[harmonic transition-state theory on optB88-vdW//rev-vdW-DF2] CH3CH2I* dissociation to CH3CHI* + H* at the (111) surface of rhodium (remark: the same calculation in rev-vdW-DF2 missed its lab check on barriers; only an estimate, as no saddle converged; further bonds break past the saddle): log10(kf/s⁻¹) at 200 °C = -1.6, log10(kf/s⁻¹) at 300 °C = 1.0, log10(kf/s⁻¹) at 400 °C = 2.8, log10 of the reactive uptake coefficient per gas-surface collision at T = 300 °C = -4.0
[r²SCAN+rVV10] amorphous SiO2 with 4.1 OH per nm², reaction [C2H3O2]* + Hf(NO3)4 → NO3* + [C2H3O2]Hf(NO3)3 at a full inhibitor layer of acetic acid (bound by AcOH + OH* → C2H3O2* + H2O; 3.4 per nm²), less one molecule per cell,, 1.45 nm² cell (remark: one patch of a glass that a learned potential made; the slab has a lower form): atoms-in-molecules (AIM) charge of the reacting Si atom at the transition state = 3.33 e, atoms-in-molecules (AIM) charge of the reacting Hf atom at the transition state = 2.71 e
[DFT-r2SCAN] glassy InGaZnO4, Ga atom (bonded to 5 O and 1 H; to 5 O without the defect; 1.86 Å from the defect) at interstitial H (charge -1; as H on metal; nearest metals Zn at 1.7 Å, Ga at 1.9 Å, In at 3.0 Å, In at 3.3 Å and Zn at 3.4 Å) (remark: such values missed their lab check; a learned potential made the glass; usually not the lowest form at this charge): nuclear quadrupole coupling constant C_Q of ⁷¹Ga = 16.8 MHz, EFG asymmetry parameter η = 0.84
[DFT-r2SCAN] fcc iridium (Fm-3m) (remark: not checked against measurements): λep = 0.431, transport e-ph coupling strength λtr = 0.489, logarithmic mean phonon energy, ω_log = 17.9 meV [experimental value: electron–phonon coupling constant = 0.34 (by McMillan's formula, inverted McMillan formula from Tc and the Debye temperature)]
[ωB97M-V/SMD//B3LYP-D4] Si–C bond cleavage by HF in the low-k organosilicate cluster model Si(CH3)3-CH3 in aqueous solution, 3 additional explicit water molecules, 1 M etchant, direct pathway without adduct formation (remark: this method missed its lab check): G_rel of the reactant complex (RC) at 25 °C, with the infinitely separated reactants set to zero = 27.2 kJ/mol, TS1 Gibbs energy minus the sum of the isolated reactant Gibbs energies (H transfer, T = 25 °C) = 161.2 kJ/mol, ΔG of the pre-cleavage intermediate measured from the separated reactants at 25 °C = 143.8 kJ/mol, Gibbs energy of the second transition state relative to the separated reactants (Si-F forms and Si-C breaks, 25 °C) = 150.9 kJ/mol, relative Gibbs energy of the post-reaction complex (25 °C, separated reactants as zero) = -92.0 kJ/mol
[r²SCAN + transition-state theory with a kT/h prefactor] intact Al–O bond near the amorphous Al2O3/amorphous InGaZn4O7 interface, 0.9 Å into the amorphous Al2O3 from interface 1, total charge 0, reaction: Al-O + H2 → Al-H + H-O (remark: one path at one site in one model; the reactants have a lower arrangement; not checked against measurements): log10 of the ZPE-corrected forward rate constant in s⁻¹ at 125 °C = 1.9, log10 of the ZPE-corrected forward rate constant in s⁻¹ at 400 °C = 6.6
[RPBE] pseudomorphic Nb on Ru(0001) (remark: the same calculation in r2SCAN+rVV10 missed its lab check on wetting): formation energy per atom of monolayer 1 relative to the unstrained bulk metal (negative = wetting) = 0.17 eV, differential formation energy per atom of monolayer 2 (reference: unstrained bulk metal) = 0.28 eV, differential formation energy per atom of monolayer 3 (reference: unstrained bulk metal) = 0.38 eV, change in surface energy on adding the first monolayer, relative to the bulk metal = 0.42 J/m2, mean adatom binding energy in the first ML, gas-phase atom reference (positive = bound) = 6.22 eV, energy cost per atom of placing the first monolayer in the second layer, with the substrate's top layer above it = -0.08 eV
[DFT-r2SCAN] barium-doped ZrO2 in the polar Pca2_1 phase, Ba on 3.12% of cation sites with compensating V_O on 1.56% of O sites, epitaxially strained to the (001) plane of the polar phase at -1% biaxial strain, in its own lowest-energy orientation, single Zr31BaO63 SQS (remark: not checked against measurements): ΔE relative to the polar Pca2_1 film = 0.0 meV per formula unit